V3B4S (P-6m2) by r²SCAN -> B_0 256 GPa
ReZr18Sc17 (P312) by GGA-PBEsol -> B_0 80 GPa
Na3ScF6 (Ia-3) by r²SCAN+rVV10 -> B_0 49 GPa; vs expt.: Na3ScF6 (P21/c): bulk modulus = 46 GPa (single crystal, high-pressure single-crystal X-ray diffraction)
PdTeS (P3m1) by r²SCAN+rVV10 -> B_0 73 GPa
GaInMgS4 (P4122) by r²SCAN+rVV10 -> B_0 83 GPa
RuNaO3 (Pn-3) by r²SCAN -> B_0 80 GPa
BeCaO2 (P3121) by r²SCAN -> B_0 144 GPa
InCuSc2 (Fm-3m) by r²SCAN -> B_0 84 GPa
Eu2CBi (Cc) by r²SCAN+rVV10 -> B_0 36 GPa
CdRb2O2 (C2/c) by r²SCAN -> B_0 41 GPa
NiPr4Sb4 (P-43m) by r²SCAN -> B_0 64 GPa
Ta2Sn2O7 (C2/c) by r²SCAN -> B_0 41 GPa
Cs2PtO2 (I4/mmm) by r²SCAN+rVV10 -> B_0 28 GPa
Ti2Mn2F15 (P21) by r²SCAN+U+rVV10 -> B_0 23 GPa
V3As2O9 (P4bm) by r²SCAN+U -> B_0 44 GPa
Fe2SrGe2 (C2/m) by r²SCAN -> B_0 68 GPa
Ru7Zr4Si2Sb2 (Cmm2) by GGA-PBEsol -> B_0 209 GPa
Pd2Ac (Cmcm) by r²SCAN -> B_0 86 GPa
K2Au3Te3 (P-62m) by r²SCAN -> B_0 28 GPa
Cu2GaBTe4 (I-4) by r²SCAN+rVV10 -> B_0 67 GPa
Sr4NaB3N6 (Im-3m) by r²SCAN+rVV10 -> B_0 82 GPa
Ba5P3 (Cmcm) by r²SCAN+rVV10 -> B_0 23 GPa
Sn2Ru8Fe2Ti5Si3 (R-3m) by r²SCAN+rVV10 -> B_0 234 GPa
MgAc2SiN4 (Pnma) by r²SCAN+rVV10 -> B_0 119 GPa
NaLiBiSbSe4 (P2/m) by r²SCAN+rVV10 -> B_0 42 GPa
In4IrSr (Pmma) by r²SCAN -> B_0 66 GPa
Ta2Ag2O7 (Fd-3m) by r²SCAN -> B_0 155 GPa
Mn13Si2I24 (P-3) by r²SCAN+U+rVV10 -> B_0 19 GPa
BiHf2 (I4/mmm) by r²SCAN -> B_0 111 GPa
ordered Mg0.2Hg0.8Te0.2Se0.8 (I-4) by r²SCAN+rVV10 -> B_0 50 GPa
Y2BaF8 (C2/m) by r²SCAN+rVV10 -> B_0 93 GPa
Sc8CsTe10 (Pmm2) by r²SCAN -> B_0 33 GPa